DFT results

1. SnTa2Zn (#47), +1.6% biaxial strain in (001), no Poisson relaxation: DFT (PBE) lowest zone-center optical phonon frequency (negative if imaginary) -55.52 cm-1
2. Ga3In9S5Se6Te (#157), -2% (0001) biaxial strain: PBE+D3(BJ) directionally averaged hole effective mass (harmonic mean) 0.273 m0, ΔE vs. the undeformed cell 6.466 meV atom⁻¹, mean biaxial stress (tension positive) -1.856 GPa
3. AlB2-type ZrB2 (P6/mmm), -3.6% biaxial strain in the (0001) plane: PW91 volume per atom 10 Å³ per atom; vs measured: unstrained ZrB2 (P6/mmm): volume 10.18 Å³/atom (diffraction)
4. Cd2CoO6Te (#225): revTPSS electronic density of states near the Fermi level (within about 0.2 eV) 0.552 states/eV per atom, spin polarization near the Fermi level -92.44 %, maximum spin magnetic moment on a single atom 2.609 μ_B
5. Ti2CrN3 (C2/m): DFT (PBEsol) volume per atom 9 Å³ per atom
6. orthorhombic perovskite CaO3Ti, uniaxially strained by +1% along [001]: r²SCAN0 theoretical lowest direct bandgap 4.915 eV; vs measured: unstrained CaO3Ti (orthorhombic perovskite, Pnma): smallest direct gap 3.5 eV (Gamma-Gamma, approximate)
7. wurtzite MgO (#186), uniaxially strained by -0.8% along [11-20]: DFT-LDA volume per atom 12 Å³ per atom; vs measured: unstrained MgO (Fm-3m): volume 9.34 Å³/atom (diffraction)
8. CuAu-ordered Ga2PAs (P-4m2), +2% biaxial strain in the (100) plane: DFT (PBEsol) ΔE vs. the undeformed cell 7.973 meV atom⁻¹, mean biaxial stress (tension positive) 3.164 GPa
9. Al2ScN3 (P3m1): DFT (PBEsol) (remark: without LO-TO splitting) highest phonon wavenumber at q = 0 (without LO–TO splitting) 802 cm-1
10. HfO8Ti3 (#21): DFT (PBE) (remark: doubtful) directionally averaged hole effective mass (harmonic mean) 2.421 m0
11. Ga2LaO6Y (#123): r2SCAN meta-GGA theoretical VBM–CBM gap 3.5 eV
12. HfNbS4, two-dimensional crystal, at the lattice parameters of HfNbSe4: WC vacuum work function 5.5 eV
13. CoHf3Hg2Y3 (#38): PET-OMat-S (machine-learned potential) (remark: without LO-TO splitting) highest phonon wavenumber at q = 0 (without LO–TO splitting) 210 cm-1
14. LuTaO4 (P-4m2): r2SCAN meta-GGA (remark: doubtful: it includes the strain energy of another functional's geometry) ΔE_f -3.4 eV atom⁻¹
15. Pd4Bi3Sb (P-6m2): MACE-MPA-0 (machine-learned potential) elastic stiffness c44 33.38 GPa, polycrystalline Poisson's ratio ν (Hill average) 0.371, longitudinal acoustic velocity (polycrystalline average) 3.304 km s⁻¹, speed of sound (shear waves, polycrystal) 1.496 km s⁻¹, θ_D from elastic constants 177.4 K
16. MoO9W2 (#164), uniaxial ε_[0001] = +3%, ε_⊥ = 0: DFT (PBEsol) theoretical lowest direct bandgap 0.445 eV
17. TiO2 (P42/nmc), on the lattice of HfO2: DFT (PBEsol) lowest zone-center optical phonon frequency (negative if imaginary) -123.9 cm-1, direction-averaged optical dielectric constant 8.716, n_avg (long-wavelength limit, mean over directions) 2.952, n_e − n_o -0.582; vs measured: unstrained TiO2 (anatase, I41/amd): refractive index 2.55 (in air); unstrained TiO2 (rutile, P42/mnm): electronic permittivity 7.33 (low temperature), size of the birefringence 0.287 (visible)
18. SeTeZr, two-dimensional crystal, uniaxial strain ε_yy = -0.8%, y in-plane and ⊥ shortest lattice vector: DFT (PBE) electronic density of states near the Fermi level (within about 0.2 eV) 0.280 states/eV per atom
19. MgZnSc4O8 (F-43m): MACE-MPA-0 (machine-learned potential) longitudinal acoustic velocity (polycrystalline average) 7.938 km s⁻¹, speed of sound (shear waves, polycrystal) 4.272 km s⁻¹, θ_D from elastic constants 615.9 K
20. Ge2N8SiSn3 (#6), uniaxially strained by +1.5% along [100]: revTPSS electron effective mass 0.18 m0
21. Te (#221): DFT-LDA electronic density of states near the Fermi level (within about 0.2 eV) 0.597 states/eV per atom, average Fermi velocity 15.18 10⁵ m/s
22. CuTi (#187): DFT-LDA ΔE_f 0.1 eV atom⁻¹; vs measured: CuTi (P4/nmm): formation enthalpy -22.2 kJ/mol (powder, calorimetry)
23. cubic BaO3Ti (#221): DFT (PBE) volume per atom 13 Å³ per atom; vs measured: volume 13.14 Å³/atom (298 K, diffraction)
24. HfMo2N3 (P-3m1): MACE-MPA-0 (machine-learned potential) volume per atom 11 Å³ per atom